Computed values

Cd2V2O7 (cadmium pyrovanadate) in Fd-3m, No. 227 | DFT (PBEsol) | volume 11.1 Å³ per atom; vs expt.: Cd2V2O7 (P-1): volume 12.79 Å³/atom (296 K, diffraction)
wurtzite GaSb in P63mc | PBEsol+D3(BJ) | volume 28.1 Å³ per atom
fcc cobalt metal | DFT (PBEsol) | volume 10.4 Å³ per atom; vs expt.: volume 11.17 Å³/atom (diffraction)
α-BeCl2 in Ibam, +2.4% biaxial strain in the (001) plane | PET-OMat-S+D3(BJ) (machine-learned potential) | volume 22.9 Å³ per atom; vs expt.: unstrained BeCl2 (Ibam): volume 22.58 Å³/atom (diffraction)
Hf2MoN3 in P-3m1 | DFT (PBE) | volume 11.2 Å³ per atom
strontium copper zinc germanide (SrCuZnGe2) in I-4m2, No. 119, +0.75% isotropic strain within the (001) plane | DFT (PBEsol) | volume 18.8 Å³ per atom
Tl3AsSe2S in Cm, -1.6% uniaxial strain along [001] | PET-OMAD-S (machine-learned potential) | volume 26.9 Å³ per atom
TiTa3Co8 intermetallic in P3m1, No. 156, +1.5% uniaxial strain parallel to [0001] | MACE-MPA-0 (machine-learned potential) | volume 12.7 Å³ per atom
CaMgHf2P4 in P4/mmm | DFT (r2SCAN) | volume 19.3 Å³ per atom
tantalum tungsten nitride (TaWN2) in Amm2, No. 38 | MACE-MPA-0 (machine-learned potential) | volume 10.3 Å³ per atom
Pb2InNbO6 (PIN) in Amm2, No. 38, +2% isotropic strain within the (100) plane | DFT (PBE) | volume 15.5 Å³ per atom
CO4Si in C2, No. 5, under 5 GPa | SevenNet-l3i5 (machine-learned potential) | volume 12.0 Å³ per atom
AlB2GaN4 in P1, No. 1, P1 ordering, 54% unlike pairs | DFT (PBEsol) | volume 8.5 Å³ per atom
K3Mn2O6Sb in C2/m, No. 12 | PBE+U | volume 14.3 Å³ per atom
LiCoF4 in P21/c, -1% uniaxial strain along [100] | MACE-MPA-0 (machine-learned potential) (remark: not the ground state) | volume 11.6 Å³ per atom; vs expt.: unstrained LiCoF4 (P21/c): volume 10.61 Å³/atom (diffraction)
aluminum gallium vanadium selenide (AlGaV2Se8) in C2, No. 5, -1.5% isotropic strain within the (001) plane | DFT (PBEsol) | volume 24.7 Å³ per atom